First-principles data

* 4H-gallium(II) selenide: HSE06 theoretical least direct gap 1.86 eV, theoretical band gap with spin-orbit coupling 1.84 eV [experimental value: GaSe (P63mc): band gap = 2.3 eV (film, 3 layers, 77 K, scanning tunnelling spectroscopy), band gap = 3.0 eV (film, 2 layers, 77 K, scanning tunnelling spectroscopy)]
* Hf₄C₃N (R-3m): r2SCAN plasma energy in r2SCAN 4.70 eV, resistivity at 300 K of a square wire 8 nm wide in r2SCAN 32.5 μΩ cm, phonon-limited resistivity at 77 K by Ziman's formula in r2SCAN 1.18 μΩ cm, Drude lifetime of the electrons at 300 K in r2SCAN 16.5 fs, rise of the phonon-limited resistivity with temperature at 300 K 0.489 % per K, ratio of the highest to the lowest resistivity by direction in r2SCAN 1.91
* Hf₃CdN (Cmcm): the Boltzmann equation for a metal (on r2SCAN's electron-phonon coupling, with PBEsol's spin-orbit correction) mean free path of electrons at 300 K in r2SCAN, with any correction for spin-orbit coupling 3.9 nm, phonon-limited resistivity at 300 K in r2SCAN, with any correction for spin-orbit coupling 45.06 μΩ cm, resistivity at 300 K of a square wire 8 nm wide in r2SCAN, with any correction for spin-orbit coupling 30.4 μΩ cm, Drude lifetime of the electrons at 300 K in r2SCAN, with any correction for spin-orbit coupling 9.0 fs, ratio of the highest to the lowest resistivity by direction 5.78, phonon-limited resistivity at 300 K along the best direction 24.20 μΩ cm
* CdBeSe₂ (I-42d), temperature: 600, bands: hse06, carriers: electrons, doping: 19: perturbation theory (r2SCAN) electronic permittivity, as AMSET was given it 6.1
* GePN₃ (P2₁): HSE06 lattice thermal conductivity along a at 300 K by the Boltzmann equation in HSE06 56.66 W/(m K), lattice thermal conductivity along b at 300 K by the Boltzmann equation in HSE06 65.83 W/(m K), lattice thermal conductivity along c at 300 K by the Boltzmann equation in HSE06 52.75 W/(m K), free path beyond which half of the heat is carried at 300 K by the Boltzmann equation in HSE06 390.5 nm, mean lattice thermal conductivity with one isotope of each element at 300 K by the Boltzmann equation in HSE06 60.84 W/(m K), share of the heat-carrying phonons' scattering that is by four-phonon collisions at 300 K by the Boltzmann equation in HSE06 3.3 %
* magnesium dititanate (C2/c): r2SCAN+U (remark: the crystal is unstable) energy given off in reacting with ice 0.19 eV per molecule
* K₂Ca₂Si₂O₇(10-11) surface (P-31m): r2SCAN surface energy 0.96 J/m²
* LaTa2O6 (C2/m): r2SCAN width of the clear window above the lowest plasmon 2.92 eV, width of the hyperbolic range of photon energy 1.56 eV, chroma C* 5, lightness L* 44, redness a* 5, yellowness b* 0.0
* Mg₂Ni₃O₈ (C2/m): r2SCAN+U shear modulus 63 GPa, Young's modulus 168 GPa
* Zn₄O₃Se (I-42m): an optimally tuned hybrid with spin-orbit coupling theoretical band gap 2.69 eV
* dolomite-type MgSn(BO₃)₂: the Bethe-Salpeter equation for an X-ray absorption spectrum (on r2SCAN's bands) cross-section at the first peak of the O K edge by the Bethe-Salpeter equation 1.05 Mb
* beta-Mn-type Mo₃Al₂C: r2SCAN volume 13.4 Å³ per atom
* dihafnium sulfide (P6₃/mmc): optB86b-vdW net magnetic moment 0.00 μB per atom
* NaHo₄S₅ (Immm): r2SCAN, with independent particles film's extinction coefficient k at 365 nm 0.28, film's refractive index n at 365 nm 1.89
* KAg₂AsO₄ (I-42m), gap: HSE06, wavelength: 589, thickness: 500: r2SCAN with independent particles and HSE06's gap spread of the onset of absorption between polarisations 0.37 eV, absorption coefficient at 589 nm 0.00 per μm, limiting solar efficiency of a film 500 nm thick 3.5 %, electronic permittivity by independent particles 3.51
* ordered Hg₀.₅Cd₀.₅Te (R3m): HSE06+D3 theoretical band gap 0.69 eV